DFT results

CaSi2H4I2 (C2/m, No. 12) by G0W0 with spin-orbit coupling → calculated E_gap 4.40 eV
GaSe (P-6m2) by HSE06 → calculated E_gap 1.85 eV [measured: band gap = 2.0 eV (300 K)]
NbSbO4 (Pnna, No. 52) by r2SCAN → calculated E_gap 2.82 eV [measured: NbSbO4 (Pna21): band gap = 3.1 eV (powder, diffuse reflectance)]
niobium dioxide chloride (Ama2, No. 40) by HSE06 → calculated E_gap 3.61 eV
CrB-type ThCo by PBEsol → calculated E_gap 0.00 eV
KSnBr2F (Imm2) by HSE06 → calculated E_gap 3.96 eV
Li6TiSi2O9 (Cmc21) by HSE06 → calculated E_gap 5.39 eV
PaO(IO4) (Pna2_1, No. 33) by HSE06 → calculated E_gap 4.34 eV
Cu2CdTiTe4 (P-42m) by HSE06 → calculated E_gap 1.96 eV
RhAsSe (P2_13, No. 198) by GW (G0W0 from r2SCAN) → calculated E_gap 1.55 eV
NaNO3 (P2/c) by r2SCAN → calculated E_gap 3.56 eV
NaReP2 (P6_3/mmc, No. 194) by HSE06 with spin-orbit coupling → calculated E_gap 1.25 eV
Tb3Te4Br (Pnma, No. 62) by r2SCAN (remark: 4f levels left out) → calculated E_gap 0.85 eV
SbAsO4 (Pnma) by HSE06 → calculated E_gap 4.74 eV
RbTl4Br5 (P4/mmm, No. 123) by HSE06 → calculated E_gap 2.89 eV
AlB2-type silver diboride by r2SCAN → calculated E_gap 0.00 eV
Ca2ScSbO6 (R3) by G0W0 with spin-orbit coupling → calculated E_gap 6.66 eV
cubic zinc sulfide by DD-RSH-CAM with spin-orbit coupling → calculated E_gap 3.95 eV [measured: band gap = 3.8 eV (zincblende, direct)]
potassium sodium hexafluorosilicate (R3, No. 146) by HSE06 → calculated E_gap 9.49 eV
Na2LiTaS4 (I-42m, No. 121) by HSE06 → calculated E_gap 3.18 eV
verneite (Na2Ca3Al2F14) by r2SCAN → calculated E_gap 8.23 eV
KBaScF6 (P3, No. 143) by HSE06 → calculated E_gap 9.29 eV
YIrH4 (Cmcm, No. 63) by PBEsol → calculated E_gap 0.00 eV
MgGa2SiN4 (I-42m) by DD-r2SCANH with spin-orbit coupling → calculated E_gap 4.92 eV